Calculated properties

cubic V2MoFe (Fm-3m) was studied in MACE-MPA-0 (machine-learned potential), where its longitudinal speed of sound in a polycrystal equals 7.027 km/s, its transverse speed of sound in a polycrystal equals 3.354 km/s and its elastic Debye temperature equals 474.6 K.

MnFe2Pb3 (Cmmm) was studied in HSE, where its longitudinal speed of sound in a polycrystal equals 3.130 km/s, its transverse speed of sound in a polycrystal equals 1.745 km/s and its elastic Debye temperature equals 205.4 K.

Within MACE-MPA-0 (machine-learned potential), cubic CsCdCl3 (Pm-3m) is found to have a longitudinal speed of sound in a polycrystal of 3.392 km/s, a transverse speed of sound in a polycrystal of 1.870 km/s and an elastic Debye temperature of 198.5 K.

cubic Hf4GaS8 (F-43m) (on the lattice of Ti4GaS8) was studied in PET-OMat-S (machine-learned potential), where its longitudinal speed of sound in a polycrystal equals 4.539 km/s, its transverse speed of sound in a polycrystal equals 2.092 km/s and its elastic Debye temperature equals 261.4 K.

Ta3Ni (Pm-3n) (on the lattice of Ta3Ru) was studied in PET-OMat-S (machine-learned potential), where its longitudinal speed of sound in a polycrystal equals 4.125 km/s, its transverse speed of sound in a polycrystal equals 2.148 km/s and its elastic Debye temperature equals 277.1 K.

Within GGA-PBEsol, tetragonal Fe5GaPb2 (I4/mmm) is found to have a longitudinal speed of sound in a polycrystal of 4.086 km/s, a transverse speed of sound in a polycrystal of 2.042 km/s and an elastic Debye temperature of 278.9 K.

Within GGA-PBEsol, monoclinic Sr2HfIrO6 (C2/m) is found to have a longitudinal speed of sound in a polycrystal of 5.462 km/s, a transverse speed of sound in a polycrystal of 2.449 km/s and an elastic Debye temperature of 351.9 K.

Measurements on IrGe (Pnma) find a Debye temperature of 160 K (polycrystal, calorimetric, T^3 term of normal-state low-temperature heat capacity). hexagonal IrGe (P63/mmc) was studied in HSE, where its longitudinal speed of sound in a polycrystal equals 4.792 km/s, its transverse speed of sound in a polycrystal equals 2.361 km/s and its elastic Debye temperature equals 313.0 K.

As measured, AgSbTe2 (alloy, Fm-3m) has a longitudinal speed of sound of 2.758 km/s (97% dense, ultrasonic pulse-echo) and a transverse speed of sound of 1.629 km/s (97% dense, ultrasonic pulse-echo). AgSbTe2 (R-3m) was studied in WC, where its longitudinal speed of sound in a polycrystal equals 3.645 km/s, its transverse speed of sound in a polycrystal equals 1.788 km/s and its elastic Debye temperature equals 198.9 K.

Within vdW-DF3-opt2, cubic Ba2ZnSeO6 (Fm-3m) is found to have a longitudinal speed of sound in a polycrystal of 5.470 km/s, a transverse speed of sound in a polycrystal of 2.890 km/s and an elastic Debye temperature of 410.4 K.

cubic Mn13Sn3 (Pm-3m) was studied in PET-OMat-S (machine-learned potential), where its longitudinal speed of sound in a polycrystal equals 4.451 km/s, its transverse speed of sound in a polycrystal equals 2.955 km/s and its elastic Debye temperature equals 407.5 K.

Within PET-OMat-S (machine-learned potential), cubic Ta6NiAl (Pm-3) is found to have a longitudinal speed of sound in a polycrystal of 4.438 km/s, a transverse speed of sound in a polycrystal of 2.380 km/s and an elastic Debye temperature of 307.6 K.